Benchmark for ε-Bi2O3 (Pccn)

### Volume
| source | value | notes |
|---|---|---|
| SevenNet-0+D3(BJ) (machine-learned potential) | 17.22 Å³/atom | calculated |
| PET-MAD-S 1.6 (machine-learned potential) | 17.94 Å³/atom | calculated |
| r2SCAN | 18.18 Å³/atom | calculated |
| PET-OMAD-S+D3(BJ) (machine-learned potential) | 16.28 Å³/atom | calculated |
| r2SCANh | 18.15 Å³/atom | calculated |
| PBE+D3 | 18.62 Å³/atom | calculated |
| r2SCAN+rVV10 | 17.31 Å³/atom | calculated |
| HSE06 | 19.15 Å³/atom | calculated |
| PBEsol | 17.53 Å³/atom | calculated |
| r2SCAN+D4 | 17.58 Å³/atom | calculated |
| LDA | 17.04 Å³/atom | calculated |
| experiment | 17.62 Å³/atom | 293 K, diffraction |